Sc2YLaO6 [P4/mmm] by PBEsol -> volume per atom 12.8 Å³/atom
tetragonal Ba122 [I4/mmm], -1.5% biaxial strain in the (110) plane by PBE (remark: doubtful) -> volume per atom 19.5 Å³/atom; vs measured: unstrained BaFe2As2 (I4/mmm): volume 20.43 Å³/atom (293 K, diffraction)
MgPbS2 [P3m1] by LDA -> volume per atom 27.0 Å³/atom
zincblende cadmium selenide by PBE+D3 -> volume per atom 28.4 Å³/atom; vs measured: CdSe (P63mc): volume 28.05 Å³/atom (diffraction)
molybdenum mononitride (MoN) [P63/mmc], -0.8% biaxial strain in the (0001) plane by PET-OMAD-S (machine-learned potential) -> volume per atom 9.7 Å³/atom; vs measured: unstrained MoN (P63mc): volume 10.01 Å³/atom (diffraction)
ordered Ge0.5Si0.5O2 [P63mc] by MACE-MPA-0+D3(BJ) (machine-learned potential) -> volume per atom 19.1 Å³/atom
Al3In2P2As3 [R3m] by r2SCAN -> volume per atom 24.0 Å³/atom
MoTiN2 [P-6m2], -1% biaxial strain in the (0001) plane by r2SCAN -> volume per atom 9.8 Å³/atom
tetragonal strontium carbide [I4/mmm] by optB88-vdW -> volume per atom 19.1 Å³/atom; vs measured: volume 19.09 Å³/atom (diffraction)
nickel monosilicide (NiSi) [Pmmn], +3.6% uniaxial strain along [010] by r2SCAN+rVV10 -> volume per atom 11.3 Å³/atom; vs measured: unstrained NiSi (Pnma): volume 12.15 Å³/atom (diffraction)
4H-SiC [P63mc], +1% uniaxial strain along [0001] by PBE+D3(BJ) -> volume per atom 10.4 Å³/atom; vs measured: unstrained SiC (R3m): volume 10.34 Å³/atom (diffraction)
Ti2WAl9 [P4/mmm], -2.4% uniaxial strain along [001] by PBEsol -> volume per atom 15.2 Å³/atom
FeMnSe2 [P-3m1], -2.4% uniaxial strain along [0001] by PBE -> volume per atom 16.5 Å³/atom
LuGa2AlO6 [Cm] by MACE-MPA-0 (machine-learned potential) -> volume per atom 11.7 Å³/atom
GaLiSiO4 [C2/m] by PBEsol -> volume per atom 9.5 Å³/atom; vs measured: GaLiSiO4 (R3): volume 11.64 Å³/atom (diffraction)
FePt [Pm-3m] by WC (remark: not the ground state) -> volume per atom 13.8 Å³/atom; vs measured: FePt (P4/mmm): volume 13.80 Å³/atom (diffraction)